Calculated properties

ordered In0.5Al0.5As0.5Sb0.5 (Pmm2) by PET-MAD-S 1.6 (machine-learned potential) (remark: without LO-TO splitting) => maximum zone-center phonon frequency (no LO-TO splitting) 327 cm-1
ordered Hf0.25Ti0.75O2 (Cm), +3.6% (001) biaxial strain, out-of-plane dimension fixed by DFT-PBEsol => me* 0.88 mₑ
CuMnO2 (P4/mmm), under 4.5 GPa pressure by DFT-PBE => atomic volume 10.0 A^3/atom; vs experimental value: CuMnO2 (C2/m) at ambient pressure: volume 11.38 Å³/atom (diffraction)
InAl (Cmmm) by DFT-r2SCAN => atomic volume 21.2 A^3/atom
ordered Ge0.25Si0.75O2 (P3) by rigid-ion Morse (force field) => atomic volume 17.6 A^3/atom
HgTi3 (Pm-3m) by DFT-PBE => atomic volume 17.7 A^3/atom; vs experimental value: volume 18.07 Å³/atom (diffraction)
cubic perovskite LaScO3 (Pm-3m) by DFT-HSE06 => theoretical direct gap Eg,dir 4.041 eV; vs experimental value: LaScO3 (Pnma): band gap 6.0 eV (onset of optical conductivity)
AgMo (Cmmm), +2.4% biaxial strain parallel to (010) by DFT-PBEsol => density of states within about 0.2 eV of the Fermi energy 0.659 states/eV per atom, average vF 5.633 10⁵ m/s, strain energy 4.456 meV per atom, mean biaxial stress (tension positive) 1.791 GPa